Simulation summary

Q: What does optB88-vdW give for B2 AlCo (-1% uniaxial strain parallel to [001])?
A: The calculated band gap is 0.0 eV.
Experiment gives unstrained AlCo (Pm-3m) a band gap of 0 eV (metallic, no gap).

Q: What does HSE06@PBE give for rock-salt NaCl (Fm-3m) (under 4 GPa)?
A: The calculated band gap is 7.0 eV.
When NaCl (Fm-3m) at ambient pressure is measured, the band gap is 8.5 eV.

Q: What does GGA-PBE give for AlCu2Ti (P4mm)?
A: The calculated band gap is 0.0 eV.

Q: What does mBJ give for MoSi2-type Al2Os (+1% biaxial strain parallel to (110), zero out-of-plane strain)?
A: The calculated band gap is 0.4 eV.

Q: What does PBEsol0 give for O3-CoLiO2?
A: The calculated band gap is 4.8 eV.

Q: What does HSE06@PBE give for GaCaSiH (P3m1)?
A: The calculated band gap is 0.7 eV.

Q: What does DFT-LDA give for InBNP (P3m1)?
A: The calculated band gap is 0.0 eV.

Q: What does r²SCAN give for zinc-blende BN (under 4 GPa)?
A: The calculated band gap is 5.0 eV.
Experiment gives BN (cubic (zincblende), F-43m) at ambient pressure a band gap of 6.0 eV (indirect).

Q: What does GW (G₀W₀@PBE) give for rock-salt BaSe (Fm-3m) (under biaxial strain of -0.5% in the (001) plane)?
A: The calculated band gap is 3.0 eV.
Experiment gives unstrained BaSe (Fm-3m) a band gap of 3.58 eV.

Q: What does GW (G₀W₀@PBE) give for Al2InAs3 (P3m1)?
A: The calculated band gap is 1.6 eV.

Q: What does DFT-LDA give for C40 TaSi2?
A: The calculated band gap is 0.0 eV.
In the lab, it shows a band gap of 0 eV (a metal, no gap).

Q: What does PW91 give for GaSb-I?
A: The calculated band gap is 0.0 eV.
As measured, it has a band gap of 0.8 eV (80 K, optical absorption edge).

Q: What does PBE0 give for zinc-blende BP (F-43m) (under biaxial strain of +2.4% in the (001) plane)?
A: The calculated band gap is 2.2 eV.
Experimentally, unstrained BP (F-43m) has a band gap of 2.0 eV (298 K).

Q: What does GGA-PBEsol give for Ta (Im-3m) (at 1.5 GPa)?
A: The calculated band gap is 0.0 eV.
Experimentally, Ta (Im-3m) at ambient pressure has a band gap of 0 eV (a metal, no gap).

Task: estimate the GGA-PBE result for Ni2Ga3 (P-3m1) (+2% biaxial strain in the (0001) plane, other dimensions held).
Answer: calculated band gap 0.0 eV

Q: What does HSE06@PBE give for Al3SbAs2 (I-4m2)?
A: The calculated band gap is 1.8 eV.